DFT results

Mn2BeMgTe4 in R3m was studied in PBEsol (remark: not the ground state), where its lowest Γ-point phonon frequency excluding acoustic modes (imaginary reported as negative) equals 25.33 cm⁻¹.
Within SevenNet-l3i5+D3(BJ) (machine-learned potential), CO2-I is found to have a cell volume per atom of 14.2 A^3/atom. Measurements on CO2 (Pa-3) find a volume of 14.82 Å³/atom (150 K, diffraction).
Within PBEsol, Cd2Hg5Te7 in R-3m is found to have a cell volume per atom of 27.1 A^3/atom.
Within PBEsol+D3(BJ), PbGeAl2F10 in C2 is found to have a CBM effective mass of 1.61 mₑ.